Computed values

At the CHGNet 0.3.0 (machine-learned potential) level, AgCuCl6 (R-3) shows a mean atomic volume of 22.7 Å3/atom. At the r2SCAN+rVV10 level, Pd5AuC2 (C2) shows a mean atomic volume of 13.3 Å3/atom. When unstrained C (Fd-3m) is measured, the volume is 5.67 Å³/atom (diffraction). According to GFN1-xTB (tight binding), C (R-3m) (uniaxial strain ε = -1% along [0001]) has a mean atomic volume of 8.5 Å3/atom. According to r2SCAN-L, Ta2WMoN4 (P3m1) has a mean atomic volume of 10.6 Å3/atom. At the MACE-MPA-0 (machine-learned potential) level, Ge2PN3 (P21) shows a mean atomic volume of 13.4 Å3/atom. At the MACE-MPA-0 (machine-learned potential) level, Ge2SnTiO6 (Fm-3m) shows a mean atomic volume of 12.5 Å3/atom. At the r²SCAN level, Nb2W5 (R-3m) shows a mean atomic volume of 16.4 Å3/atom. According to GGA-PBEsol, Pb2Mg2SSe3 (P4mm) (+3% biaxial strain in the (110) plane) has a mean atomic volume of 25.3 Å3/atom.